Computed values

Calculations on Cs3YBr6 [Fm-3m] (at 1.5 GPa) with rSCAN (remark: doubtful) yield a hole mass (harmonic mean over directions) of 2.262 m_e.
With PET-OMAD-S (machine-learned potential), we obtain for AlAsPTl [P3m1, No. 156] a volume of 24.9 Å³/atom.
With GW (G0W0@PBE), we obtain for 3C-germanium carbide (+1.2% uniaxial strain along [111]) a calculated smallest direct gap of 3.723 eV.
Calculations on BaIrO4Pb [I4mm, No. 107] with GGA-PBE yield a density of states within about 0.2 eV of the Fermi level of 0.458 states/eV per atom.
With LAK, we obtain for cubic perovskite strontium hafnium oxide a calculated smallest direct gap of 4.934 eV. In the lab, SrHfO3 (Pnma) shows a band gap of 6.1 eV (film, spectroscopic ellipsometry).
Calculations on S2Se2TaW [P3m1, No. 156] (-1.5% biaxial strain in the (0001) plane) with r2SCAN+rVV10 yield a lattice constant a of 3.261 Å, a lattice constant c of 12.78 Å, a density of 8.276 g/cm³, a mean distance to the nearest neighbour of 2.468 Å, a shortest distance from W to its first shell of neighbours of 2.418 Å and a longest distance from W to its first shell of neighbours of 2.530 Å.
Calculations on rutile-type silicon(IV) oxide with BLYP yield an energy relative to the C2221 structure of 328.2 meV/atom.
Calculations on FeNi7 [Cmmm, No. 65] (+2.4% uniaxial strain along [001]) with EAM (force field) yield a volume of 11.1 Å³/atom.
With vdW-DF-cx, we obtain for AgCu2In [P3m1, No. 156] a mean Fermi velocity of 9.521 10⁵ m/s.
Calculations on Cd3MgO7Zn3 [Cm, No. 8] (+0.8% uniaxial strain along [001]) with GGA-PBE yield an electron effective mass of 0.09 m_e.
With SevenNet-l3i5 (machine-learned potential), we obtain for ordered Ge0.375Si0.625 [Pm, No. 6] a formation energy of 0.01 eV/atom.
Calculations on BiInLa2O6 [P-6m2, No. 187] with MACE-MPA-0 (machine-learned potential) (remark: without LO-TO splitting) yield a highest zone-center phonon of 590 cm-1.